DFT results

PBE predicts that rhombohedral BTO ([1-100] axis strained uniaxially by -3.6%) has a mean atomic volume of 13.4 Å3/atom. Experiment gives unstrained BaTiO3 (R3m) a volume of 12.83 Å³/atom (diffraction).
MACE-MPA-0 (machine-learned potential) gives NiAs2O6 (space group P-31m) (-1% biaxial strain in the (0001) plane) a mean atomic volume of 10.1 Å3/atom.